DFT results

- chalcopyrite GaCuSe$_2$, biaxial ε$_∥$ = -0.5%, (100) plane: GGA-PBEsol lowest optical-branch frequency at the BZ center (negative for an imaginary mode) 62.36 1/cm
- In$_2$Al$_2$N$_2$PAs [P1]: SCAN+rVV10 energy relative to the composition-weighted average of In$_4$N$_2$PAs and Al$_4$N$_2$PAs in their I$\bar{4}$ forms -16.42 meV atom⁻¹
- ordered Na$_2$Al$_{0.5}$In$_{0.5}$I$_3$ [C2/m]: GGA-PBEsol (remark: doubtful: it relaxed to a cell whose proportions differ from the given one's by over 8%) hole effective mass m$_h$* harmonically averaged over directions 0.454 m₀, Voigt–Reuss–Hill shear modulus 7.86 GPa, modulus of elasticity (Hill average) 20.51 GPa, maximum phonon frequency at Γ (simulation cell) 164.2 1/cm, energy relative to the composition-weighted average of Na$_2$AlI$_3$ and Na$_2$InI$_3$ in their Immm forms 0.480 meV atom⁻¹, ν (Hill average) 0.305
- GaCdBa [P6$_3$/mmc]: PET-OMAD-S (machine-learned potential) second-order elastic constant C$_{44}$ 16.80 GPa, ν (Hill average) 0.303, polycrystalline P-wave velocity 2.735 km/s, polycrystalline transverse sound velocity 1.453 km/s, Θ$_D$ (elastic) 156.4 K
- Ga$_4$BP$_5$ [I$\bar{4}$m2]: GGA-PBEsol K$_0$ 96 GPa
- Ca$_3$GeO$_5$ [P$\bar{4}$3m]: r²SCAN+D3(BJ)-ATM hole effective mass m$_h$* harmonically averaged over directions 2.121 m₀
- LaRuNi [Imma]: r²SCAN V/N 17.5 Å³ per atom
- alpha-Ti, [0001], [11$\bar{2}$0] shear strain component = +3.6%: DFT-LDA near-Fermi-level density of states (DOS, window half-width ≈ 0.2 eV) 1.252 states/eV per atom, mean magnitude of the group velocity on the Fermi surface 2.473 10⁵ m/s, strain energy 2.537 meV atom⁻¹, σ$_{shear}$ 1.243 GPa
- GaSiCN [P3m1], at the lattice parameters of AlSiCN: GGA-PBEsol static dielectric constant 10.1
- GaCoIr$_2$ [P4/mmm]: OFR2 (remark: not the ground state) near-Fermi-level density of states (DOS, window half-width ≈ 0.2 eV) 1.215 states/eV per atom, mean magnitude of the group velocity on the Fermi surface 2.453 10⁵ m/s, spin polarization around the Fermi energy -31.63 %, largest single-site spin moment (m$_{max}$) 1.160 μB
- T′-phase CuLa$_2$O$_4$, biaxial ε$_∥$ = +2%, (110) plane: r²SCAN V/N 14.8 Å³ per atom; vs lab value: unstrained CuLa2O4 (Cmce): volume 13.58 Å³/atom (diffraction)
- Ti$_3$N [Cmmm], at the lattice parameters of Ti$_3$O: MACE-MPA-0 (machine-learned potential) (remark: without LO-TO splitting) highest phonon wavenumber at q = 0 (without LO–TO splitting) 530 1/cm
- PdBaTe [I4$_1$md]: PET-OMAD-S (machine-learned potential) K$_0$ 55 GPa
- Zn$_4$Au$_4$MgLiBa$_2$ [C2/m]: GGA-PBEsol ΔH$_f$ -0.49 eV/atom
- HfPtAg [I4mm]: r²SCAN ΔH$_f$ -0.71 eV/atom
- BiInSbTe [P$\bar{1}$]: GGA-PBEsol density 7.786 g/cm^3, average nearest-neighbor distance 2.958 Å, lattice constant a 4.350 Å, b lattice parameter 7.024 Å, lattice constant c 9.068 Å, Sb–neighbour distance averaged over the 6 closest atoms 3.115 Å